DFT (PBEsol) run on wurtzite TeZn, biaxial ε∥ = -1.2%, (0001) plane finished: frequency of the lowest Γ-point optical mode (negative values denote imaginary frequencies) = 40.85 cm⁻¹, lattice thermal conductivity at 300 K, averaged over x, y and z = 17.66 W m⁻¹ K⁻¹, 300 K lattice thermal conductivity (LTC) transverse to the c axis = 17.59 W m⁻¹ K⁻¹, direction-averaged lattice contribution to the thermal conductivity at 300 K with every element isotopically pure = 18.39 W m⁻¹ K⁻¹; vs experimental value: unstrained TeZn (F-43m): thermal conductivity 18 W/(m K) (300 K)
DFT (r2SCAN) run on tetragonal Pt₂Si, pressure: 3 GPa finished: frequency of the lowest Γ-point optical mode (negative values denote imaginary frequencies) = 141.5 cm⁻¹, 300 K lattice-scattering resistivity in the basal plane = 4.480 uOhm cm, ρc (phonon-limited, 300 K) = 3.409 uOhm cm, λ = 0.265, average distance an electron travels between collisions at 300 K = 37.32 nm; vs experimental value: Pt2Si (I4/mmm): resistivity 35.2 μΩ cm (film, 295 K, four-point probe)
DFT (PBEsol) run on omega-phase Ti, uniaxial strain ε = -1% along [11̄00] finished: a = 4.485 Å, unit-cell parameter c = 2.804 Å, volumetric mass density = 4.849 g cm⁻³, mean NN distance = 2.652 Å, shortest Ti–neighbor distance in the first coordination shell = 2.575 Å, d_max from Ti to its first coordination shell = 2.959 Å; vs experimental value: unstrained Ti (P63/mmc): density 4.5 g/cm³ (wire); unstrained Ti (ω, hexagonal, P6/mmm): a = 4.625, c = 2.813 Å (298 K)
DFT (PBEsol) run on TiSiC (space group I-4m2) (remark: without LO-TO splitting) finished: highest optical phonon frequency at Γ = 881 cm⁻¹
DFT (LDA) run on tetragonal Al₃Co (space group P4/mmm, No. 123) finished: volume = 13 Å3/atom
PET-MAD-S 1.6 (machine-learned potential) run on ScGaAlN3 (space group I4mm) (remark: without LO-TO splitting) finished: highest optical phonon frequency at Γ = 745 cm⁻¹
PET-OMAD-S (machine-learned potential) run on rhombohedral CdMgS₂ (space group R3m, No. 160) finished: G_VRH = 16.90 GPa, modulus of elasticity (Hill average) = 46.21 GPa, elastic constant C11 = 85.90 GPa, elastic constant C12 = 46.85 GPa, elastic constant C13 = 41.16 GPa, elastic constant C33 = 90.84 GPa
DFT (PBEsol) run on tetragonal Br₅ClCs₂Sn (space group I4mm, No. 107) finished: G_VRH = 6.20 GPa, modulus of elasticity (Hill average) = 15.67 GPa, maximum phonon frequency at Γ (simulation cell) = 268.9 cm⁻¹, ΔE_mix vs. Fm3̄m Cs₂SnCl₆ and Fm3̄m Cs₂SnBr₆ = 2.128 meV atom⁻¹, Poisson's ratio (Voigt–Reuss–Hill average) = 0.264, longitudinal acoustic velocity (polycrystalline average) = 2.099 km/s
GLLB-SC run on zinc-blende CdSe (space group F-43m) finished: hole eff. mass (directional harmonic avg.) = 0.237 mₑ; vs experimental value: CdSe (P63mc): hole mass 0.6 m_e
DFT (PBE) run on rhombohedral GeN₂Zn (space group R3̄m, No. 166) (remark: without LO-TO splitting) finished: highest optical phonon frequency at Γ = 594 cm⁻¹; vs experimental value: GeN2Zn (Pna21): highest zone-centre phonon 785.9 cm⁻¹ (single crystal, polarized micro-Raman)
DFT (r2SCAN) run on hcp Zn (space group P63/mmc), at 20 GPa finished: product of resistivity and electron mean free path in the ab plane = 13.66 10⁻¹⁶ Ω m², c-axis resistivity scaling figure of merit (ρ0λ) = 8.378 10⁻¹⁶ Ω m²
DFT (PBEsol) run on cubic AlB₃N₄ (space group P4̄3m, No. 215) finished: hole eff. mass (directional harmonic avg.) = 0.655 mₑ, G_VRH = 243.9 GPa, modulus of elasticity (Hill average) = 582.1 GPa, elastic constant C11 = 559.7 GPa, elastic constant C12 = 194.2 GPa
DFT (PBEsol) run on hexagonal Au₂Cs (space group P6/mmm, No. 191) finished: density of states N(E) averaged over approximately EF ± 0.2 eV = 0.215 states/eV per atom, isotropically averaged Drude plasma energy = 3.890 eV, unscreened plasma energy in the basal plane = 4.680 eV, free-carrier plasma energy in the c direction = 1.259 eV, directionally averaged resistivity–mean free path product = 29.87 10⁻¹⁶ Ω m², product of resistivity and electron mean free path in the ab plane = 20.87 10⁻¹⁶ Ω m²
DFT (r2SCAN) run on zinc-blende SeZn (space group F4̄3m, No. 216), uniaxial strain ε = -1% along [111] finished: volume = 23 Å3/atom; vs experimental value: unstrained SeZn (F-43m): volume 22.76 Å³/atom (diffraction)
PET-OMAD-S (machine-learned potential) run on LuNi₂ Laves phase (space group Fd3̄m, No. 227) finished: longitudinal acoustic velocity (polycrystalline average) = 4.285 km/s, polycrystalline shear wave velocity = 2.239 km/s, Debye temperature (elastic) = 308.1 K; vs experimental value: LuNi2 (F-43m): Debye temperature 278 K (polycrystal, calorimetric, Cp/T against T² below 4 K)
DFT (LDA) run on rock-salt INa finished: volume = 31 Å3/atom; vs experimental value: volume 33.90 Å³/atom (diffraction)
PET-OMAD-S (machine-learned potential) run on tetragonal Al₂NP (space group P4̄m2, No. 115) finished: G_VRH = 66.13 GPa, modulus of elasticity (Hill average) = 168.2 GPa, elastic constant C11 = 231.2 GPa, elastic constant C12 = 44.17 GPa, elastic constant C13 = 94.77 GPa, elastic constant C33 = 176.2 GPa
DFT (PBE) run on NaCl-type InTe finished: density of states N(E) averaged over approximately EF ± 0.2 eV = 0.462 states/eV per atom, average band velocity magnitude at EF = 9.964 10⁵ m/s
PBEsol on HSE06 bands + SOC run on tetragonal AlBGa₂N₄ (space group P4̄2m, No. 111) finished: μh in the basal plane at 300 K = 76.05 cm²/Vs, hole mobility parallel to c at T = 300 K = 70.18 cm²/Vs, average μh in the strain plane at 300 K = 76.05 cm²/Vs, 300 K hole mobility in the direction normal to the strained plane = 70.18 cm²/Vs
PBE+D3(BJ) run on fluorite CaF₂ finished: volume = 14 Å3/atom; vs experimental value: volume 13.50 Å³/atom (100 K, diffraction)
DFT (r2SCAN) run on fcc Al, uniaxial strain ε = +1% along [110] finished: density of states N(E) averaged over approximately EF ± 0.2 eV = 0.352 states/eV per atom, average band velocity magnitude at EF = 15.41 10⁵ m/s, isotropically averaged Drude plasma energy = 12.38 eV, directionally averaged resistivity–mean free path product = 5.316 10⁻¹⁶ Ω m², energy difference ΔE with respect to the unstrained lattice = 0.937 meV atom⁻¹, uniaxial stress σ (positive in tension) = 1.472 GPa; vs experimental value: unstrained Al (Fm-3m): plasma energy 14.8 eV, product of resistivity and mean free path 7.6 10⁻¹⁶ Ω m² (single crystal, by Fuchs' model, residual resistivity against thickness)
EAM (force field) run on cubic Mo₂TaTi (space group Fm3̄m, No. 225) finished: frequency of the lowest Γ-point optical mode (negative values denote imaginary frequencies) = 151.0 cm⁻¹
DFT (r2SCAN) run on trigonal GaInN₂ (space group P3m1, No. 156) finished: calculated minimum vertical band gap = 0.660 eV; vs experimental value: In0.5Ga0.5N (alloy, wurtzite, P63mc): band gap 1.75 eV (film, 295 K, optical absorption)
PET-OMAD-S (machine-learned potential) run on HfPdSi (space group Pnma) finished: volume = 16 Å3/atom; vs experimental value: volume 16.05 Å³/atom (diffraction)